DFT results

crystal  space group  case  experiment  theory  remark  volume [Å3/atom]
CsPbBr2Cl  Cmc21  -  -  r2SCAN  -  37.1
tetragonal CaLa2InN  #123  -  -  r2SCAN  -  26.1
tetragonal CoSn2  #140  [110] axis strained uniaxially by -1.5%  unstrained CoSn2 (I4/mcm): volume = 18.42 Å³/atom (diffraction)  CHGNet 0.3.0 (machine-learned potential)  -  18.8
tetragonal In4GaAs4Sb  #119  biaxially strained by +1.5% in the (001) plane  -  PBEsol  -  28.6
trigonal CoPdNi2In  #156  -  -  PBEsol  -  14.3
trigonal AgGeBi  #156  -  -  PET-OMat-S (machine-learned potential)  -  24.2
rhombohedral TlTaF6  #166  -  -  rVV10  -  16.8
hexagonal Pd2Te  #194  -  -  r2SCAN  -  19.5
rhombohedral Pb4SSe2Te  #160  at p = 6 GPa  -  r²SCAN+SOC  -  27.0
Pt2Ag  P-3m1  -  -  AM05  -  15.3
tetragonal Hf2RhAu3  #99  [110] axis strained uniaxially by -0.5%  -  TM  -  17.4
triclinic Ta2AgBr12  #2  -  -  rVV10  -  29.9
tetragonal SnGeSi4  #119  biaxially strained by -0.75% in the (001) plane  -  LDA  -  21.9
cubic HfNb2O7  #205  at p = 6 GPa  -  r2SCAN  -  15.6
hexagonal Ca2Zn2Sb2O  #194  -  -  PET-OMAD-S (machine-learned potential)  -  21.8
tetragonal Cd2Hg2ZnS5  #119  biaxially strained by -1.5% in the (001) plane  -  r2SCAN  -  24.1
orthorhombic Al6As5Sb  #21  at p = 3 GPa  -  PET-OMAD-S+D3(BJ) (machine-learned potential)  -  22.3
Si2STe3  Cm  -  -  r²SCAN+rVV10  -  32.9
rhombohedral VGaO2  #166  -  -  rMS-RPBEl  doubtful: the cells may be in different spin or electronic states, so their differences needn't come from the stated change  11.4
trigonal Al2Ga2Sb3As  #156  -  -  r2SCAN  -  27.4
orthorhombic In4GaAsSb4  #44  -  -  PBE0  -  32.3
Sr2Mg3O5  Immm  +1.6% uniaxial strain along [001]  -  r2SCAN  -  13.0
monoclinic GePb4C  #8  -  -  LDA  -  27.0
cubic Mo3Bi  #223  -  -  r²SCAN+rVV10  -  17.2
orthorhombic BaSi2  -  -  volume = 29.03 Å³/atom (diffraction)  MACE-MPA-0 (machine-learned potential)  -  29.1
monoclinic Ag2CdGeTe2Se2  #5  -  -  r2SCAN  -  29.2
MoSi2-type Ti2Pd  #139  -  volume = 16.00 Å³/atom (diffraction)  MS-B86bl  -  16.0
Al4N3Sb  P3m1  at 3 GPa  -  TM  -  13.4
trigonal In2GaNSb2  #156  biaxially strained by -1.5% in the (11-20) plane  -  r²SCAN+SOC  -  25.6
trigonal ordered Ge0.75Sn0.25  #164  -  -  PBEsol  -  25.7
tetragonal Hf5Pd  #123  -  -  MACE-MPA-0 (machine-learned potential)  -  20.9
orthorhombic ordered AlP0.5Sb0.5  #26  [001] axis strained uniaxially by -1.2%  -  r²SCAN+D3(BJ)-ATM  -  24.2